Computed values

## Re2STe3 [P-1], sheet, 1L
r2SCAN+D3(BJ)-ATM results
E_form: -0.2 eV atom⁻¹

## GeO2 [Pna21]
PBEsol results
volume per atom: 16 A^3/atom
experiment: GeO2 (P42/mnm): volume = 9.23 Å³/atom (diffraction)

## Sc2TeS [R3m]
PBEsol results
remark: doubtful: the average over energy may be far from the value at the Fermi level itself, and can even change the other way
near-Fermi-level density of states (DOS, window half-width ≈ 0.4 eV): 0.361 states/eV per atom

## Cs4La4Se3STe4 [R3m]
HSE06 results
calculated band gap E_g: 2.4 eV